Computed values

## face-centered cubic ruthenium
AM05 results
density of states within about 0.4 eV of the Fermi level: 1.076 states/eV per atom

## Al4PAsSb2 [P-4m2]
HSE06 results
remark: without LO-TO splitting
highest zone-center phonon frequency: 407 cm-1

## Sb2SSeTe [P2_1/m]
HSE06+D3(BJ) results
remark: doubtful: the gap is so narrow that the bands may be inverted
hole mass (harmonic mean over directions): 0.116 m_e

## CoMoCu [P4/nmm], on the lattice of TiMoCu
TM results
density of states within about 0.2 eV of the Fermi level: 0.828 states/eV per atom

## Co7Rh [Fm-3m]
PBEsol results
volume: 10.9 Å³/atom

## rock-salt indium phosphide [Fm-3m]
r2SCAN-L results
volume: 20.9 Å³/atom
measured: InP (F-43m): volume = 25.27 Å³/atom (diffraction)

## AgZrSi [P-6m2]
LDA results
volume: 16.8 Å³/atom

## SrN3Cl [P2_1/m]
HSE06 results
density: 3.177 g/cm³
mean distance to the nearest neighbour: 1.857 Å
lattice constant a: 5.420 Å
lattice constant b: 4.245 Å
lattice constant c: 7.636 Å
β of the conventional cell: 100.9 °

## CoMgGe [P4/nmm], biaxially strained by +0.75% in the (001) plane
r2SCAN results
density of states within about 0.2 eV of the Fermi level: 0.525 states/eV per atom
energy relative to the unstrained cell: 1.167 meV/atom
mean in-plane stress, positive in tension: 1.424 GPa

## K5AgO2Te [P4/mmm]
AM05 results
volume: 30.2 Å³/atom

## AlInSrTeSe3 [Aem2]
PBEsol results
mean electron effective mass: 0.24 m_e

## CsLaSeTe [R3m]
LDA results
calculated band gap: 1.50 eV

## RbNaSe [P4/nmm]
PBEsol results
mean electron effective mass: 0.25 m_e

## Sn2Sr3O7 [Cmmm]
MACE-MPA-0 (machine-learned potential) results
remark: doubtful: it relaxed to a cell whose proportions differ from the given one's by over 8%
lowest optical phonon at the zone centre (negative if imaginary): -53.70 cm⁻¹

## MoMg3P4 [Pmn2_1], +0.5% axial strain in the [100] direction
PET-OMAD-S (machine-learned potential) results
volume: 23.5 Å³/atom

## scheelite-type BaWO4 [I41/a], +2.4% shear strain between [110] and [001]
HSE06 results
calculated smallest direct gap: 6.463 eV
energy relative to the unstrained cell: 0.831 meV/atom
shear stress: 0.647 GPa

## CuAu-ordered CuInTe2 [P-4m2]
HSE06 results
calculated smallest direct gap: 0.826 eV
measured: CuInTe2 (I-42d): band gap = 1.06 eV

## BaNaSF [P4/nmm]
GW (G0W0@HSE06) results
calculated smallest direct gap: 5.579 eV

## BiHgOSe [C2]
HSE06 results
calculated band gap: 1.54 eV

## Cd2AsI [I-42d]
PBEsol results
shear modulus (Hill average): 10.31 GPa
Young's modulus (Hill average): 28.04 GPa
elastic constant C11: 39.76 GPa
elastic constant C12: 29.21 GPa
elastic constant C13: 29.33 GPa

## V2GaInO8 [C2/m]
PBEsol results
shear modulus (Hill average): 49.23 GPa
Young's modulus (Hill average): 125.2 GPa
highest zone-centre vibration of the computed cell: 942.9 cm⁻¹
energy of mixing from InVO4 and GaVO4 in the Cmcm structure: -0.958 meV/atom
Poisson's ratio (Hill average): 0.272
longitudinal speed of sound in a polycrystal: 5.857 km/s

## ordered Ta0.75Nb0.25 [Fm-3m]
rev-vdW-DF2 results
density of states within about 0.2 eV of the Fermi level: 1.401 states/eV per atom
mean Fermi velocity: 5.541 10⁵ m/s
shear modulus (Hill average): 60.11 GPa
Young's modulus (Hill average): 163.2 GPa
elastic constant C11: 270.6 GPa
elastic constant C12: 151.3 GPa

## AgCd5 [P-6m2]
r2SCAN+rVV10 results
volume: 19.9 Å³/atom

## Zn3Hg4CdTe8 [P3m1]
OFR2 results
remark: doubtful: the gap is so narrow that the bands may be crossed or inverted
calculated smallest direct gap: 0.054 eV